Computed values

Compound & Space group & Case & Functional & Remark & Result & experiment \\
\hline
murashkoite (iron monophosphide) & - & - & GGA-PBE & doubtful & average DOS within approximately ±0.2 eV of the Fermi level 0.210 states/eV per atom & - \\
Ta3Nb2VN6 & Pm & -3% biaxial strain in the (100) plane & GGA-PBE & - & average volume per atom 10.2 A^3/atom & - \\
CrSBr (chromium sulfide bromide) & - & two-dimensional crystal, -2.4% uniaxial strain in its plane, at right angles to a shortest lattice vector & MS2 & - & largest on-site spin moment 2.744 μ_B & - \\
NbTaN2 & P4/mmm & - & PET-OMat-S (machine-learned potential) & - & average volume per atom 10.9 A^3/atom & - \\
ε-Sn2Au & - & -0.75% biaxial strain in the (001) plane & SCAN & - & average DOS within approximately ±0.4 eV of the Fermi level 0.359 states/eV per atom & - \\
Nb5Zr & P2/m & -0.75% uniaxial strain along [010] & GGA-PBEsol & - & average DOS within approximately ±0.2 eV of the Fermi level 1.491 states/eV per atom & - \\
PtWS2Te2 & Cm & - & r2SCAN meta-GGA & doubtful: it includes the strain energy of another functional's geometry & ΔH_f -0.31 eV atom⁻¹ & - \\
rutile zinc fluoride & - & -0.8% uniaxial strain along [100] & GGA-PBEsol & doubtful & hole effective mass (harmonic mean over directions) 3.016 m_0 & - \\
NiZnO2 & R-3m & - & DFT-LDA & - & net magnetization 0.00 μ_B/atom & - \\
Co & Fm-3m & - & SevenNet-l3i5 (machine-learned potential) & - & average volume per atom 10.9 A^3/atom & volume = 11.17 Å³/atom (diffraction) \\
MoWS4 & - & two-dimensional crystal & GGA-PBEsol & - & electron affinity 4.21 eV & - \\
MoWSi4 & Cmmm & -3% biaxial strain in the (100) plane & DFT-LDA & without LO-TO splitting & highest Γ-point phonon frequency 499 1/cm & - \\
AlCu3 & P4/mmm & -4.5% uniaxial strain along [001] & EAM (force field) & - & average volume per atom 11.9 A^3/atom & - \\
wurtzite aluminum nitride & - & +0.5% uniaxial strain along [1-100] & PET-OMAD-S (machine-learned potential) & - & average volume per atom 10.5 A^3/atom & unstrained AlN (P63mc): volume = 10.43 Å³/atom (diffraction) \\
D023 titanium trialuminide & I4/mmm & - & r2SCAN meta-GGA & - & average DOS within approximately ±0.2 eV of the Fermi level 0.319 states/eV per atom; melting temperature T_m 1833 K & TiAl3 (tI8, I4/mmm): melting point = 1393 °C \\
ScGe & Cmcm & - & GGA-PBEsol & - & average DOS within approximately ±0.2 eV of the Fermi level 0.501 states/eV per atom; average Fermi velocity 4.450 10⁵ m/s & - \\